Computed values

Measurements on SiO2 (P3221) find a volume of 12.58 Å³/atom (298 K, diffraction). Within PBE, SiO2 (P6322) is found to have a volume of 16.2 Å³ per atom.

Within optB88-vdW, Nb1 S2 Se2 Sn1 (P3m1) is found to have a volume of 23.0 Å³ per atom.